First-principles data

| Crystal | Space group | Case | Functional | Remark | Result | measured |
|---|---|---|---|---|---|---|
| VSn3S4Te4 | C2 | - | HSE06 | - | calculated band gap 0.0 eV | - |
| SnPt3S8 | C2/m | +2.4% biaxial strain in the (100) plane, other dimensions held | HSE06 | - | calculated smallest direct gap 1.765 eV | - |
| Nb3VAs4Te4 | No. 5 | P = 8 GPa | r²SCAN | - | volume 20 Å³/atom | - |
| BiO2 | No. 15 | - | GW (G0W0@r2SCAN) | - | calculated smallest direct gap 2.370 eV | optical gap 2.0 eV (at an unstated temperature) |
| BaMnCO3F2 | P63/m | spins alternating (0001) planes | HSE06 | - | calculated band gap 5.6 eV | - |
| Ca2Ti2O5 | No. 123 | - | PBEsol | without LO-TO splitting | highest zone-center phonon frequency 636 cm-1 | - |
| Ti4IrNi3 | No. 166 | - | PBEsol | - | volume 13 Å³/atom | - |
| Mn4Co8SnPb3 | No. 221 | +1.6% [001] uniaxial strain | PBEsol | - | net magnetic moment 1.3 μB/atom | - |
| GaB4NP4 | No. 160 | - | HSE06 | - | density of states within about 0.2 eV of the Fermi level 0.092 states/eV per atom | - |
| Co | Fm-3m | -1% uniaxial strain along [001] | HSE06 | - | density of states within about 0.2 eV of the Fermi level 0.432 states/eV per atom; spin polarisation near the Fermi level -53.85 %; largest spin moment on one atom 1.974 μB | Co (cubic close-packed (fcc), nanocrystalline, Fm-3m): ordered moment 1.8 μB (film, 21.6 nm, for Co, 300 K, SQUID magnetometry) |
| Mn5Fe4Rh | No. 123 | - | PET-OMat-S (machine-learned potential) | - | lowest optical phonon at the zone centre (negative if imaginary) 80.69 cm⁻¹ | - |
| Y3Li4Ge4 | No. 71 | - | PET-OMat-S (machine-learned potential) | without LO-TO splitting | highest zone-center phonon frequency 456 cm-1 | - |